First-principles data

According to HSE06, IrCu4Al5 intermetallic (P4/m, tetragonal) has a density of electronic states g(E) within roughly 0.2 eV on either side of the Fermi level of 0.216 states/eV per atom.
At the PBEsol level, rhombohedral Al4C3 (R-3m, rhombohedral) shows a V/N of 11.5 Å³/atom. As measured, it has a volume of 11.42 Å³/atom (diffraction).
At the r2SCAN-L level, WTaS3Se (P3m1) (remark: doubtful: it includes the strain energy of another functional's geometry) shows a formation energy of -0.80 eV atom⁻¹.
According to rigid-ion Morse (force field), SrZnO2 (R-3m) (remark: doubtful: it relaxed to a cell whose proportions differ from the given one's by over 8%) has an elastic stiffness coefficient c11 of 54.07 GPa, an elastic stiffness coefficient c12 of 22.16 GPa, an elastic stiffness coefficient c13 of 34.85 GPa, an elastic stiffness coefficient c33 of 205.1 GPa and an elastic stiffness coefficient c44 of -36.25 GPa.
At the rVV10 level, LuSbCl6 (C2, monoclinic) shows a lowest optical-branch frequency at the BZ center (negative for an imaginary mode) of 40.30 cm⁻¹.
At the vdW-DF3-opt2 level, Cs3Au2Br (Immm) shows a computed E_g^dir of 2.702 eV.
According to HSE06, AsP3 (R3, rhombohedral) has a computed E_g^dir of 2.141 eV.
At the HSE06 level, In4GaP4As (I-4m2) (at 2 GPa) shows a lattice constant a of 4.094 Å, a cell parameter along the c axis of 29.14 Å, a volumetric mass density of 4.948 g/cm³, an average nearest-neighbor distance of 2.495 Å, a shortest In nearest-neighbour distance of 2.526 Å and a maximum distance from In to its first-shell neighbors of 2.585 Å.
At the LDA level, InAsO4 (Cmmm) shows a lowest optical-branch frequency at the BZ center (negative for an imaginary mode) of 63.00 cm⁻¹.
According to PET-OMAD-S (machine-learned potential), the gallium aluminum nitride GaAl3N4 (Pm, monoclinic) has a Θ_D (elastic) of 785.3 K.
According to PBEsol, delafossite AgInO2 (R-3m, rhombohedral) (+1.6% biaxial strain parallel to (11-20), zero out-of-plane strain) has a strain energy per atom of 6.873 meV atom⁻¹ and an average in-plane stress (σ_xx + σ_yy)/2 (tensile > 0) of 4.900 GPa.
At the WC level, CaSe2 (I4/mcm) shows a computed band gap E_g of 0.37 eV.
According to HSE06, KRbLaYTe4 (P2/m, monoclinic) (ε_biax = +0.8% in the (001) plane) (remark: without LO-TO splitting) has a highest phonon wavenumber at q = 0 (without LO–TO splitting) of 163 cm⁻¹.
At the HSE06@PBE level, NaNCO (R3m, rhombohedral) (at 7.5 GPa) shows a computed E_g^dir of 6.361 eV.
At the r²SCAN level, NaSnAs (R3m) shows a volumetric mass density of 4.361 g/cm³, an average nearest-neighbor distance of 2.828 Å, a lattice constant a of 4.012 Å, a cell parameter along the c axis of 17.75 Å and a ⟨d⟩ from the Na site to its 14 NNs of 3.631 Å.
According to PBEsol, the cadmium zinc selenide CdZnSe2 (Cm, monoclinic) has a V/N of 25.1 Å³/atom.
According to LDA, NbWCr2 intermetallic (Fm-3m, cubic) has a formation energy of 0.01 eV atom⁻¹.
According to MS-PBEl, MgZnCdHgSe4 (I-4, tetragonal) has a m_e* of 0.10 m_0.
At the AM05 level, Pb4Hg2Se3Te3 (Cm) (remark: doubtful: it includes the strain energy of another functional's geometry) shows a formation energy of -0.28 eV atom⁻¹.
According to r2SCAN50, Mg5SeTe4 (I-4m2) (on the lattice of Mg5STe4) has a computed band gap E_g of 5.48 eV.
At the r²SCAN level, Ca2CuO3 (Immm) (-1% uniaxial strain along [100]) shows a maximum distance from Cu to its first-shell neighbors of 1.938 Å and a mean transverse normal strain of 0.112 %.
According to PET-MAD-S 1.6 (machine-learned potential), CsNbI6 (R-3m) has a formation energy of -0.99 eV atom⁻¹.
According to r2SCAN+D3(BJ)+SOC, Zn5SeTe4 (I-4m2, tetragonal) (remark: doubtful: it includes the strain energy of another functional's geometry) has a formation energy of -0.57 eV atom⁻¹.
According to PBEsol, the lithium calcium yttrium fluoride LiCaYF6 (P3, trigonal) has a V/N of 11.3 Å³/atom.
According to Stillinger-Weber (force field), Cd2SSe (P-4m2) has a lowest optical-branch frequency at the BZ center (negative for an imaginary mode) of 73.72 cm⁻¹.
At the LDA level, AlPOTeSe2 (P1, triclinic) shows a computed E_g^dir of 1.358 eV.
According to PET-MAD-S 1.6 (machine-learned potential), MgLaCuAu (R3m) has a lowest optical-branch frequency at the BZ center (negative for an imaginary mode) of 84.73 cm⁻¹.
According to r2SCAN+D3(BJ)-ATM, the magnesium cadmium tungsten oxide MgCd2WO6 (R3, rhombohedral) (at 2.5 GPa) has an ε_∞ (isotropic average) of 4.927, a direction-averaged n(0) of 2.220 and a linear birefringence (e-ray index minus o-ray index) of -0.031.
According to optB88-vdW, the potassium gold oxide KAuO2 (Cmcm, orthorhombic) (ε_biax = -0.75% in the (001) plane) has a V/N of 18.9 Å³/atom. Experiment gives unstrained KAuO2 (Pmmm) a volume of 15.75 Å³/atom (diffraction).
According to vdW-DF2, La2Rh3Ge (R-3m) has a density of electronic states g(E) within roughly 0.2 eV on either side of the Fermi level of 0.577 states/eV per atom.
According to BEEF-vdW, Y2ScCu3 (P4/mmm) has a V/N of 20.0 Å³/atom.
At the PBEsol level, Sc2ZrIn (Pmmm) (remark: doubtful: the average over energy may be far from the value at the Fermi level itself, and can even change the other way) shows a density of electronic states g(E) within roughly 0.2 eV on either side of the Fermi level of 1.144 states/eV per atom.